When Sn$_5$PbBa$_4$O$_{15}$ (P4/mmm) (+6.75% shear deformation between [100] and [001]) is calculated with PET-OMat-S+D3(BJ) (machine-learned potential), the strain-induced change in total energy is 17.96 meV/atom and the shear stress σ$_s$ is 6.020 GPa. We ran PBE on ordered Mg$_{0.5}$Zn$_{0.5}$S$_{0.75}$Se$_{0.25}$ (Amm2) (-2% isotropic strain within the (100) plane) and found that its electron band mass is 0.20 m_0. We ran rev-vdW-DF2 on GeSn$_2$ZnO$_4$ (Imm2) (at p = 3 GPa) and found that its m$_h$* (harmonic average over directions) is 0.990 m_0. We ran LDA on HfReS2Se2 (P-6m2) (on the lattice of MoReS2Se2) and found that its density of electronic states g(E) within roughly 0.2 eV on either side of the Fermi level is 0.746 states/eV per atom and its largest single-site spin moment (m$_{max}$) is 0.000 Bohr magnetons. We ran r2SCAN on gray antimony (Sb) and found that its atomic volume is 31.3 Å³ per atom. Experimentally, it has a volume of 30.14 Å³/atom (diffraction). We ran PBE on ZrCo$_6$SiGe$_5$ (P6mm) and found that its atomic volume is 13.1 Å³ per atom. We ran PBE+D3(BJ) on tetragonal VPbO$_3$ (↑↓↑↓ spin stacking of (100) planes) and found that its atomic volume is 13.7 Å³ per atom. Experimentally, VPbO3 (P4mm) has a volume of 13.45 Å³/atom (90 K, diffraction). When Cd$_2$Hf (Fd$\bar{3}$m) is calculated with r2SCAN (remark: without LO-TO splitting), the highest optical phonon frequency at Γ is 255 cm-1. When ordered Zr$_{0.5}$Ti$_{0.5}$Ge (Pmmn) (at p = 3 GPa) is calculated with PBEsol, the longest Ge–X distance (X = first-shell neighbor) is 2.879 Å and the volumetric change is -2.333 %. When Hf$_3$Zr$_4$N$_7$ (C2/m) (+1% isotropic strain within the (001) plane) is calculated with r2SCAN, the longest Hf–X distance (X = first-shell neighbor) is 2.284 Å and the lattice strain perpendicular to the (001) planes is -0.720 %. When FeSi (P63/mmc) (started as NiAs type) is calculated with PBE, the mass density is 6.030 g cm⁻³, the avg. NN distance r$_{NN}$ is 2.371 Å, the unit-cell edge length a is 2.755 Å, the lattice parameter c is 7.035 Å and the minimum nearest-neighbour distance for Fe is 2.371 Å. In the lab, FeSi (cubic, P213) shows a density of 6.1 g/cm³ (298 K). We ran CHGNet 0.3.0 (machine-learned potential) on Co$_2$Ti$_2$Ba$_2$As$_4$O (I4/mmm) (-1.2% isotropic strain within the (001) plane) and found that its strain-induced change in total energy is 1.794 meV/atom and its half-trace of the in-plane stress tensor (compression negative) is -1.187 GPa. We ran r2SCAN on ordered W$_{0.5}$Mo$_{0.5}$O$_3$ (P42$_1$2) (remark: doubtful) and found that its m$_h$* (harmonic average over directions) is 8.359 m_0. When ordered Mg$_{0.5}$Zn$_{0.5}$SnO$_3$ (R3) (+2% isotropic strain within the (0001) plane) is calculated with PBEsol, the lattice strain perpendicular to the (0001) planes is -1.586 %. We ran CHGNet 0.3.0 (machine-learned potential) on Lu2O3 (R-3) and found that its bulk modulus B$_0$ is 119 GPa. Experiment gives Lu2O3 (Mn2O3 type, Ia-3) a bulk modulus of 138.96 GPa (polycrystal, 293 K, isothermal, 96% dense, resonance). When ZrOSe (F$\bar{4}$3m) (lattice fixed to that of ZrOS) is calculated with PBE0@PBE, the calculated band-gap energy is 2.96 eV. When TaRuIrCo (Pmmm) (-1.5% biaxial strain in the (100) plane) is calculated with r2SCAN, the unit-cell edge length a is 3.827 Å, the b-axis length is 3.746 Å, the lattice parameter c is 3.799 Å, the mass density is 16.26 g cm⁻³, the avg. NN distance r$_{NN}$ is 2.667 Å and the minimum distance from Ir to its nearest neighbors is 2.667 Å. We ran GFN1-xTB (tight binding) on ordered NbMoS$_{0.5}$Se$_{3.5}$ (P3m1) (+0.5% isotropic strain within the (0001) plane) and found that its density of electronic states g(E) within roughly 0.4 eV on either side of the Fermi level is 0.517 states/eV per atom, its strain-induced change in total energy is 0.443 meV/atom and its half-trace of the in-plane stress tensor (compression negative) is 0.666 GPa. We ran GFN1-xTB (tight binding) on InGaN2 (P3m1) (+2% biaxial strain in the (0001) plane) and found that its lowest ω$_{opt}$(Γ) (< 0 if imaginary) is 78.69 cm-1. When ordered CsAuI$_{1.5}$Cl$_{1.5}$ (Fmm2) is calculated with PET-OMAD-S+D3(BJ) (machine-learned potential) (remark: without LO-TO splitting), the highest optical phonon frequency at Γ is 334 cm-1. When GeBiGaSe$_4$ (I$\bar{4}$m2) is calculated with PBE, the atomic volume is 25.4 Å³ per atom. When SnCdCu$_2$O$_4$ (C2/m) (-2.4% isotropic strain within the (100) plane) is calculated with revPBE, the calculated band-gap energy is 0.17 eV. When yttrium niobate (YNbO$_4$) (P$\bar{4}$m2) is calculated with PBE, the m$_h$* (harmonic average over directions) is 1.362 m_0. When ordered In$_{0.75}$Al$_{0.25}$N (Pm) (-0.75% isotropic strain within the (100) plane) is calculated with PBEsol, the calculated smallest valence-to-conduction band gap at the same k-point is 0.339 eV.